Calculations on KLiFe2Si4O12 in C2 with r2SCAN+U yield a mean atomic volume of 11 Å3/atom.
Calculations on CuMnO6Te in P42nm with r2SCAN yield a mean atomic volume of 10 Å3/atom.
Calculations on GeO5Pb3 in P21 with HSEsol yield a mean atomic volume of 17 Å3/atom. Measurements on it find a volume of 16.69 Å³/atom (diffraction).
Calculations on BaPtH6 in R-3m with r2SCAN yield a mean atomic volume of 12 Å3/atom.
With r2SCAN, we obtain for Al4Fe3 in I4/mmm a mean atomic volume of 13 Å3/atom.
With revTPSS, we obtain for Ti2NbMo2 in R-3m a mean atomic volume of 16 Å3/atom.
Calculations on CoNdSi3 in I4mm with r2SCAN yield a mean atomic volume of 16 Å3/atom.
Calculations on Bi2S5Sr2 in Pnma with rev-vdW-DF2 yield a mean atomic volume of 26 Å3/atom.
Calculations on Na2Se (disodium selenide) in P63/mmc with r2SCAN yield a mean atomic volume of 23 Å3/atom. As measured, Na2Se (Fm-3m) has a volume of 26.31 Å³/atom (diffraction).
With r2SCAN, we obtain for B6Fe21Mn2 in Fm-3m a mean atomic volume of 10 Å3/atom.
Calculations on Fe3Ga3Mn2 in Cm with r2SCAN yield a mean atomic volume of 13 Å3/atom.
With r2SCAN+rVV10, we obtain for As2CdSr2 in Cmc21 a mean atomic volume of 29 Å3/atom. As measured, it has a volume of 28.52 Å³/atom (150 K, diffraction).